Calculated properties

Calculations on GeScTe (space group I4/mmm, tetragonal) with r2SCAN+rVV10 yield a formation energy of -0.87 eV atom⁻¹.
With r2SCAN, we obtain for AuErH (space group R-3m, rhombohedral) (remark: 4f moments left out) a net magnetic moment μ of 0.00 Bohr magnetons per atom.
Calculations on the (111) face of Ba<sub>2</sub>HPd<sub>2</sub> (space group Amm2, orthorhombic) with r2SCAN yield a surface energy per unit area of 0.33 J/m2.
Calculations on AlO<sub>4</sub>Ta (space group C2/m, monoclinic) with r2SCAN yield a crystallographic density D<sub>x</sub> of 6.41 g/cm3, a formation energy ΔE<sub>cp</sub> relative to the most competing phases of 10 meV/atom and an E<sub>coh</sub> of 7.00 eV atom⁻¹. Experiment gives AlO4Ta (alumotantite, Pbcn) a density of 7.47 g/cm³.
Calculations on the (001) face of AsSeTh (space group P4/nmm, tetragonal) with r2SCAN+rVV10 yield a WF of 3.86 eV.
Calculations on Cu on Ru(0001) at 70 °C and 10 Pa with −1% applied strain with VASP (RPBE) yield an energy of the most favorable exchange with the second layer of 1.31 eV, a barrier for the reaction of atomic oxygen with atomic hydrogen of 1.02 eV and a log10(cleaning time/s) of 4.02.
Calculations on the (001) surface of Li2WS4 (space group I-42m) with r2SCAN+rVV10 yield an ionization potential of 6.87 eV.
Calculations on B<sub>6</sub>S<sub>4</sub>Sc (space group R-3, rhombohedral) with r2SCAN yield a net magnetic moment μ of 0.00 Bohr magnetons per atom.
With r2SCAN, we obtain for Sr2AgO2At (space group R-3m) a modulus of rigidity of 19 GPa and an elastic modulus of 49 GPa.
With r2SCAN, we obtain for AcGe<sub>3</sub>Pd (space group I4mm, tetragonal) a V/N of 21.2 Å3/atom.
Calculations on chalcopyrite MgSiAs2 (space group I-42d) with the study of doping limits (r2SCAN, against HSE06's band edges) yield a p-type doping limit relative to the valence band maximum of 0.02 eV and an n-type Fermi-level pinning position below the conduction band edge of 0.07 eV.
With our DFT code (PBEsol), we obtain for InP: the InP(110) surface with 2 O and 2 H added, and 3 In removed, structure eac95d an E − E<sub>start</sub> of 0.02 eV.
Calculations on B<sub>2</sub>Ir<sub>2</sub>Zn (space group I4/mmm, tetragonal) with r2SCAN yield a V/N of 11.1 Å3/atom. Measurements on it find a volume of 11.08 Å³/atom (diffraction).
With VASP (PBEsol with hybrid band edges), we obtain for GaP, doped with 10^18.1 cm⁻³ Zn, grown at 1000 °C with anion share 0 and 10^−2 bar of hydrogen, annealed at 500 °C a log10 of the hole concentration in cm⁻³ of 17.98, an acceptor transition level relative to the VBM of 0.0451 eV, a decimal logarithm of the compensation charge density in cm⁻³ of 14.62 and a supersaturation Δμ of -0.424 eV.
With r2SCAN, we obtain for CuLaS<sub>2</sub> (space group P2<sub>1</sub>/c, monoclinic) a crystallographic density D<sub>x</sub> of 5.34 g/cm3, a formation energy ΔE<sub>cp</sub> relative to the most competing phases of -36 meV/atom and an E<sub>coh</sub> of 5.12 eV atom⁻¹. In experiments on it, the density is 5.29 g/cm³ (monoclinic, single crystal, directly measured density).
Calculations on I<sub>2</sub>Li<sub>4</sub>Te (space group R-3m, rhombohedral) with r2SCAN+rVV10 yield a static relative permittivity of 5.7.